1. ordered SrClBr0.5I0.5(11-20) surface (No. 160), film thickness 4.8 Å: PBE+D3 electron affinity 2.26 eV
2. ordered InSe0.5S0.5 (No. 160), 2D form, 2 monolayers: PBE+D3(BJ) (remark: doubtful) electron affinity 4.85 eV
3. MgSiN2 (P3m1), (11-20) surface, 10.8 Å film: GGA-PBEsol electron affinity 2.93 eV
4. ordered CuGa0.5Al0.5O2(001) surface (No. 58), film thickness 5.8 Å: LAK electron affinity 3.46 eV
5. MgHfN2(110) surface (No. 122), film thickness 5.1 Å: optB88-vdW electron affinity 2.55 eV
6. NaBiS2 (R-3m), (11-20) surface, 16.3 Å film: r²SCAN electron affinity 3.06 eV
7. ordered GeS0.5Se0.5 (No. 11), 2D form, 1 layer thick: rev-vdW-DF2 electron affinity 3.48 eV
8. GaAlO3(10-11) surface (No. 148), film thickness 16.1 Å: revPBE+D3(BJ) electron affinity 4.03 eV
9. M'-yttrium orthotantalate(010) surface, film thickness 16.3 Å: GGA-PBE electron affinity 3.52 eV
10. cubic argentous oxide(111) surface, film thickness 10.9 Å: GGA-PBEsol electron affinity 4.65 eV
11. CuPt-ordered InGaP2 (R3m), (11-20) surface, 6.0 Å film: PBE0@PBE electron affinity 4.20 eV
12. CuScSe2(110) surface (No. 122), film thickness 8.0 Å: rev-vdW-DF2 electron affinity 5.06 eV
13. zinc-blende tin monocarbide(110) surface (No. 216), d_slab = 10.8 Å, hydrogen termination: GGA-PBE electron affinity 2.98 eV
14. Hf2ZrS3Se3, 2D form: LDA electron affinity 5.37 eV
15. HfSn4S10 (No. 12), 2D form, 2 monolayers: LDA (remark: doubtful: the k-mesh, or the interpolation on it, may be too coarse) electron affinity 5.86 eV
16. PbSnSTe(11-20) surface (No. 160), film thickness 6.6 Å: HSE06@PBE electron affinity 3.91 eV
17. SnSSe (No. 156), 2D form, 5 monolayers: r²SCAN+D3(BJ) (remark: doubtful) electron affinity 5.73 eV
18. ZnSnSb2, (110) film, about 9 Å thick, with P for the outermost Sb: GGA-PBE electron affinity 4.46 eV
19. Sc4O3Se2S(100) surface (No. 5), film thickness 4.4 Å: r²SCAN+D3(BJ) electron affinity 3.45 eV
20. BaSiN2(001) surface (No. 64), film thickness 11.3 Å: GGA-PBE electron affinity 1.08 eV
21. ordered Sn0.5Ge0.5S2, 2D form: HSE03 electron affinity 5.32 eV
22. cubic cadmium difluoride(110) surface, film thickness 9.4 Å: GGA-PBE electron affinity 4.35 eV; vs experimental value: CdF2 (fluorite, Fm-3m): electron affinity 4 eV (single crystal, photoemission yield)
23. diamond cubic elemental silicon(110) surface, d_slab = 3.8 Å, hydrogen termination: HSE06 electron affinity 2.67 eV
24. HfO2 (Pca21), (100) surface, 5.3 Å film: HSE06@PBE electron affinity 2.63 eV; vs experimental value: HfO2 (phase not stated): electron affinity 2.7 eV
25. indium monoantimonide, slab cut parallel to the (110) plane, t ≈ 9 Å, outermost Sb atoms replaced with As: r²SCAN+D3(BJ) electron affinity 4.16 eV
26. CaCdBr4 (No. 12), 2D form, 1 layer thick: PBE+D3(BJ) electron affinity 3.98 eV
27. BiSbSe3 (Pnma), (100) surface, 5.8 Å film: PW91 electron affinity 4.53 eV
28. germanium(II) sulfide(11-20) surface (No. 160), film thickness 11.3 Å: GGA-PBEsol electron affinity 4.09 eV; vs experimental value: GeS (Pnma): electron affinity 4.11 eV (photoemission ionisation energy minus band gap)
29. zinc-blende aluminium arsenide(110) surface, film thickness 16.2 Å: PBEsol+D3(BJ) electron affinity 4.28 eV; vs experimental value: AlAs (F-43m): electron affinity 3.5 eV (300 K)
30. monoclinic zirconium oxide(001) surface, film thickness 10.6 Å: GGA-PBEsol electron affinity 3.50 eV; vs experimental value: ZrO2 (phase not stated): electron affinity 2.07 eV
31. zinc(II) chloride(110) surface (No. 122), film thickness 5.8 Å: PBE+D3 electron affinity 2.97 eV
32. barium dihydride(010) surface (No. 62), film thickness 8.2 Å: GGA-PBEsol electron affinity 1.16 eV